{"formula": "PtO2", "case": "two-dimensional crystal", "xc": "HSE06@PBE", "computed bandgap energy [eV]": 3.22}
{"formula": "CdSO4", "sg": "Cmcm, No. 63", "lab value": "CdSO4 (Pmn21): formation enthalpy -935 kJ/mol (298 K)", "xc": "DFT (LDA)", "remark": "doubtful: it includes the strain energy of another functional's geometry", "heat of formation [eV atom⁻¹]": -1.68}
{"formula": "InGaSeTe", "case": "two-dimensional crystal, 2L, θ = 180°, Se atop In", "xc": "SevenNet-0+D3(BJ) (machine-learned potential)", "binding energy per unit area between the two layers [J m⁻²]": 0.352}
{"formula": "SiGeC6", "sg": "P-4m2", "case": "2 + 2 superlattice", "xc": "DFT (PBE)", "volume per atom [Å³/atom]": 8.4}
{"formula": "CsSnClIBr", "sg": "Pmmm", "case": "2 + 2 superlattice", "xc": "SevenNet-l3i5 (machine-learned potential)", "heat of formation [eV atom⁻¹]": -1.26}
{"formula": "CoCuP4", "sg": "P-1", "xc": "DFT (PBE)", "volume per atom [Å³/atom]": 14.7}
{"formula": "zinc-blende AlP", "sg": "F-43m", "lab value": "bulk modulus 95 GPa", "xc": "DFT (r2SCAN)", "bulk elastic modulus [GPa]": 91}
{"formula": "RuIr", "sg": "P4/nmm", "case": "2 + 2 superlattice", "xc": "PBE+SOC", "DOS near EF (about ±0.4 eV) [states/eV per atom]": 0.983}
{"formula": "Sb2Se2Te", "case": "two-dimensional crystal", "xc": "DFT (LDA)", "remark": "doubtful: it includes the strain energy of another functional's geometry", "heat of formation [eV atom⁻¹]": -0.15}
{"formula": "KLaHf2O6", "sg": "Pmm2", "xc": "optB88-vdW", "electron band mass [mₑ]": 0.91}
{"formula": "In2SeS", "case": "two-dimensional crystal, parallel-stacked bilayer with S in the hollow position", "xc": "PBEsol+D3(BJ)", "remark": "doubtful", "IP [eV]": 5.66}
{"formula": "Bi2S3", "case": "two-dimensional crystal, parallel bilayer, S-on-S stacking", "xc": "HSE06@PBE", "IP [eV]": 6.68}
{"formula": "Mg2Cu4SnSi", "sg": "P-3m1, No. 164", "case": "superlattice, 2/2 stacking", "xc": "DFT (PBE)", "D_calc [g/cm3]": 5.925, "average nearest-neighbor distance ⟨dNN⟩ [Å]": 2.470, "unit-cell edge length a [Å]": 4.428, "unit-cell parameter c [Å]": 14.84, "mean interatomic distance between tin and its 14 nearest neighbouring atoms [Å]": 2.990, "mean interatomic distance between silicon and its 14 nearest neighbouring atoms [Å]": 2.861}
{"formula": "GaAs", "sg": "R-3m, No. 166", "lab value": "GaAs (F-43m): volume 22.59 Å³/atom (diffraction)", "xc": "DFT (PBE)", "volume per atom [Å³/atom]": 24.1}
{"formula": "HfCrCN", "sg": "P3m1, No. 156", "xc": "MACE-MPA-0 (machine-learned potential)", "remark": "not the ground state", "volume per atom [Å³/atom]": 10.5}
{"formula": "CaMgSi", "sg": "Pnma, No. 62", "lab value": "volume 22.68 Å³/atom (100 K, diffraction)", "xc": "DFT (PBE)", "volume per atom [Å³/atom]": 22.9}
{"formula": "Ca2N", "sg": "R-3m, No. 166", "xc": "WC", "DOS near EF (about ±0.4 eV) [states/eV per atom]": 0.309}
{"formula": "InSe", "case": "two-dimensional crystal", "xc": "DFT (LDA)", "IP [eV]": 6.20}
{"formula": "CoNiGe4", "sg": "R-3m, No. 166", "xc": "DFT (LDA)", "remark": "doubtful: it includes the strain energy of another functional's geometry", "heat of formation [eV atom⁻¹]": -0.26}
{"formula": "GaAlCO", "sg": "P3m1, No. 156", "xc": "MACE-MPA-0 (machine-learned potential)", "volume per atom [Å³/atom]": 12.4}
{"formula": "Li4Ag2BiSb", "sg": "P-4m2, No. 115", "case": "superlattice, 1/1 stacking", "xc": "PET-OMat-S (machine-learned potential)", "heat of formation [eV atom⁻¹]": -0.40}
{"formula": "NiPdGe2", "sg": "P2_1/m, No. 11", "case": "superlattice, 1/1 stacking", "xc": "DFT (PBEsol)", "heat of formation [eV atom⁻¹]": -0.38}
{"formula": "ScNbSi2", "sg": "Pmn2_1, No. 31", "xc": "optB88-vdW", "volume per atom [Å³/atom]": 16.8}
{"formula": "alpha-NiS", "sg": "P6_3/mmc, No. 194", "lab value": "band gap 0.15 eV (hexagonal NiAs-type, low-temperature phase, single crystal, optical reflectivity)", "xc": "RPBE", "computed bandgap energy [eV]": 0.00}